Calculated properties

chalcopyrite AgAlSe2; r2SCAN0; a-axis length 6.003 angstrom; c-axis length 10.872 angstrom; vs experiment: a = 5.968, c = 10.77 Å (chalcopyrite, 298 K)
Pd in Fm-3m; vdW-DF2; a-axis length 4.088 angstrom; vs experiment: a = 3.89 Å (cubic)
YNiAl in P-62m; rev-vdW-DF2; a-axis length 6.923 angstrom; c-axis length 3.897 angstrom; vs experiment: a = 7.045, c = 3.845 Å (hexagonal ZrNiAl type, 300 K, powder XRD)
Ti2AlC MAX phase in No. 194; r2SCAN+D3; a-axis length 3.039 angstrom; c-axis length 13.636 angstrom; vs experiment: a = 3.04 Å (Cr2AlC type)
Nb2CAs MAX phase; AM05; a-axis length 3.290 angstrom; c-axis length 11.910 angstrom; vs experiment: a = 3.31, c = 11.9 Å (MAX phase)
D023 ZrAl3 in I4/mmm; vdW-DF-cx; a-axis length 3.998 angstrom; c-axis length 17.231 angstrom; vs experiment: a = 4.01, c = 17.29 Å (ZrAl3 type (D0_23))
ZrGeTe4 in No. 36; optB88-vdW; a-axis length 4.031 angstrom; b-axis lattice constant 16.285 angstrom; c-axis length 11.150 angstrom; vs experiment: a = 3.979, b = 15.93, c = 10.996 Å (150 K, diffraction, on the paper's own axes)
Ba2V2Te2O11 in P21/m; PBE+U; a-axis length 7.669 angstrom; b-axis lattice constant 7.779 angstrom; c-axis length 9.758 angstrom; β angle 94.06 deg
pyrochlore Y2Ti2O7 in No. 227; HSEsol; a-axis length 9.993 angstrom; vs experiment: a = 10.099 Å (293 K, diffraction)
GdRh2 in Fd-3m; revPBE; a-axis length 7.616 angstrom; vs experiment: a = 7.514 Å (MgCu2 type, Gd-rich sample)
B1 NaCl; DFT-PBEsol; a-axis length 5.606 angstrom; vs experiment: a = 5.64 Å (298 K)
Cs2AgBiBr6 in Fm-3m; HSE06+D3; a-axis length 11.197 angstrom; vs experiment: a = 11.25 Å (cubic double perovskite, single crystal, 298 K)